## potassium titanyl arsenate [Pna21, #33]
HSE06+D3 results
electronic permittivity: 3.26

## magnesium aluminate spinel [Fd-3m, #227]
HSE06+D3 results
electronic permittivity: 2.86
observed: electronic permittivity = 2.96 (square of refractive index)

## lithium molybdate [R-3, #148]
r2SCAN0 results
electronic permittivity: 2.65

## t-zirconia
r2SCANh results
electronic permittivity: 4.83
observed: electronic permittivity = 4.9 (tetragonal, orientation average)

## B3 aluminum arsenide
r2SCAN0 results
electronic permittivity: 7.57
observed: electronic permittivity = 8.16

## barium nickel tantalate [P-3m1, #164]
revPBE+D3 results
electronic permittivity: 5.33

## ReO3-type scandium fluoride, at the r2SCAN geometry
HSE06 hybrid DFT results
remark: on the structure from r²SCAN
electronic permittivity: 2.01

## rock-salt lithium chloride [Fm-3m, #225]
HSE06 hybrid DFT results
electronic permittivity: 2.83
observed: electronic permittivity = 2.79 (square of refractive index)

## chalcopyrite zinc silicon phosphide, at the r2SCAN geometry
DFT (PBEsol) results
remark: on the structure from r²SCAN
electronic permittivity: 10.8
observed: electronic permittivity = 9.26 (in the basal plane, 300 K, infrared reflectivity)

## CuN3 [I41/a], on the r2SCAN structure
DFT (PBEsol) results
remark: on the structure from r²SCAN
electronic permittivity: 5.99

## tetragonal spinel lithium zinc niobate
RPBE results
electronic permittivity: 4.44

## natisite-type Li2TiGeO5
revPBE results
electronic permittivity: 3.61

## B2 thallium bromide
HSEsol results
electronic permittivity: 5.73
observed: electronic permittivity = 5.34 (290 K)

## orthorhombic perovskite lanthanum gallate
PBE0 results
electronic permittivity: 4.33

## villiaumite (sodium fluoride), at the r2SCAN geometry
DFT (PBEsol) results
remark: on the structure from r²SCAN
electronic permittivity: 1.90
observed: electronic permittivity = 1.74 (rocksalt, long-wavelength electronic)

## cubic perovskite potassium cobalt fluoride, lattice parameters and atomic positions from r2SCAN+rVV10
PBEsol+U results
remark: on the structure from r²SCAN+rVV10
electronic permittivity: 2.57
observed: electronic permittivity = 2.18 (infrared reflectivity fit)